First-principles data

Formula	Space group	Case	Theory	Remark	Result	observed
C2N2Te	Cmce	at 1.5 GPa	rVV10	-	electron effective mass m* 0.86 m₀	-
La₃LuMg₂O₈	Amm2	-	DFT-PBEsol	-	electron effective mass m* 0.54 m₀	-
thortveitite-type In₂O₇Si₂	-	biaxially strained by -4.5% in the (010) plane	DFT-HSE06	-	longest Si–neighbour distance in the first coordination sphere 1.629 angstrom; εzz (z normal to the (010) plane) 5.142 %	-
Hg₂Pb₂SnTe₅	R3m	-	DFT-PBEsol	-	V/N 30.3 Å^3/atom	-
ordered RuAs₁.₅P₀.₅	Pm	biaxially strained by -1.2% in the (001) plane	DFT-HSE06	-	calculated band gap 0.83 eV	-
As₂CdPb	I4̄2d	-	r2SCAN+rVV10+SOC	-	calculated band gap 0.00 eV	-
Co₂NiPtSi₂	P4̄m2	-	DFT (LDA)	-	DOS within ~0.2 eV of EF 0.583 states/eV per atom	-
Hf₃RuSb₂Zr₃	P6̄2m	-	PET-MAD-S 1.6 (machine-learned potential)	without LO-TO splitting	top zone-centre optical mode 189 cm⁻¹	-
FeNi₃Pt₄	P4/mmm	-	LAK	-	magnetization M 0.99 Bohr magnetons per atom	-
C₁₄H₂₄Sn₂	C2/m	at the lattice parameters of C₁₄H₂₄Ge₂	r2SCAN+rVV10+SOC	doubtful	electron effective mass m* 2.01 m₀	-
HfAlGa2	P4/mmm	-	DFT-PBEsol	-	V/N 16.7 Å^3/atom	-
Cs₃Se₄Ta	I4̄2m	-	DD-RSH-CAM	-	calculated minimum vertical band gap 4.433 eV	-
Hf2Zr6ON	Fm-3m	-1% uniaxial strain along [110]	DFT-PBEsol	-	V/N 18.0 Å^3/atom	-
Sr2FeCuO4	C2/m	-	DFT-r2SCAN	-	V/N 15.1 Å^3/atom	-
La₂O₇Zr₂	C2/m	-	DFT-r2SCAN	-	polycrystalline shear modulus in the Voigt-Reuss-Hill approximation 22.65 GPa; E_VRH 63.03 GPa; Voigt-Reuss-Hill Poisson ratio ν_VRH 0.391; longitudinal sound speed in the polycrystalline material 5.169 km s⁻¹; shear sound speed (polycrystalline) 2.185 km s⁻¹	La2O7Zr2 (Fd-3m): Young's modulus = 236.2 GPa (polycrystal, 95.5% dense, pulse-echo), longitudinal speed of sound = 6.371 km/s (polycrystal, 98.75% dense, ultrasonic reflection), transverse speed of sound = 3.72 km/s (polycrystal, 98.75% dense, ultrasonic reflection); La2O7Zr2 (pyrochlore, Fd-3m): shear modulus = 94.2 GPa (ceramic, 298 K, fully dense value, ultrasonic pulse-echo), Poisson's ratio = 0.268 (298 K, ultrasonic pulse-echo)
O₆VW₂	P4₂/mnm	-	HISS	-	max. atomic spin moment ms 1.621 Bohr magnetons	-
cubic Laves phase Co₂Y	-	biaxially strained by +1.6% in the (111) plane	DFT-PBEsol	-	V/N 14.8 Å^3/atom	unstrained Co2Y (Fd-3m): volume = 15.65 Å³/atom (diffraction)
MnSb₂Sc₃Zr₃	P6̄2m	at 2 GPa	DFT-PBEsol	-	V/N 20.6 Å^3/atom	-
Nb	Cccm	-	DFT-PBEsol	-	DOS within ~0.2 eV of EF 1.097 states/eV per atom	-
Y2AuAg3	P4mm	-	DFT-PBEsol	-	DOS within ~0.2 eV of EF 0.389 states/eV per atom	-
As₄BeSn₂Zn	I4̄2m	-	DFT (LDA)	-	threshold energy for strong absorption (10 per micrometer) 1.395 eV; power reflection coefficient at 589 nm 40.69 %; refractive index at a wavelength of 589 nm 3.917; extinction coefficient at 589 nm 1.497; refractive index at a wavelength of 193 nm 1.039; extinction coefficient at 193 nm 2.331	-
NbO₅V	P4/nmm	ε_[001] = +1%, uniaxial	DFT-PBEsol	-	calculated band gap 1.67 eV	-
AlInS₃	P6₃/mmc	biaxially strained by -1% in the (101̄0) plane	DFT-PBEsol	-	lattice constant c 15.06 angstrom; calculated density 3.907 g/cm3; mean nearest-neighbor separation 2.403 angstrom; shortest S–X distance (X in the first shell) 2.271 angstrom; longest S–neighbour distance in the first coordination sphere 2.656 angstrom; εzz (z normal to the (101̄0) plane) 1.099 %	-
Ba2PtNiSb2	P-6m2	-	MACE-MPA-0 (machine-learned potential)	-	heat of formation -0.77 eV per atom	-
HfS₆SnTa	P3m1	-	r2SCAN+D3(BJ)	-	DOS within ~0.2 eV of EF 0.249 states/eV per atom	-
BaCeMn₂O₆	P4/mmm	-	DFT-PBEsol	-	magnetization M 0.78 Bohr magnetons per atom	-
Ag₂CuRu₂	I4/mmm	-	SevenNet-0 (machine-learned potential)	-	elastic stiffness c44 0.48 GPa; Voigt-Reuss-Hill Poisson ratio ν_VRH 0.466; longitudinal sound speed in the polycrystalline material 3.683 km s⁻¹; shear sound speed (polycrystalline) 0.927 km s⁻¹; θD^el 127.0 K	-
cubic ZrO2	Fm-3m	-	rVV10+U	-	polycrystalline shear modulus in the Voigt-Reuss-Hill approximation 102.6 GPa; E_VRH 268.7 GPa; elastic stiffness c11 514.8 GPa; elastic stiffness c12 95.75 GPa; elastic stiffness c44 60.79 GPa	Young's modulus = 210 GPa (cubic), C11 = 410 GPa (cubic, single crystal, Y2O3-stabilised, 4-20 wt% Y2O3), C12 = 110 GPa (cubic, single crystal, Y2O3-stabilised, 4-20 wt% Y2O3), C44 = 60 GPa (cubic, single crystal, Y2O3-stabilised, 4-20 wt% Y2O3); ZrO2 (phase not stated): shear modulus = 95 GPa (ceramic, 298 K, dense, CaO-stabilised)
Cr₂Nb₃	I4/mmm	-	DFT-r2SCAN	-	V/N 15.3 Å^3/atom	-
HoIn2O4Cl	P4/mmm	-	SevenNet-0 (machine-learned potential)	-	heat of formation -1.95 eV per atom	-
CaScPd2As2	P-3m1	-	DFT-r2SCAN	-	heat of formation -1.09 eV per atom	-
Ti2WMoSe8	Cm	-	rVV10	-	DOS within ~0.4 eV of EF 0.624 states/eV per atom	-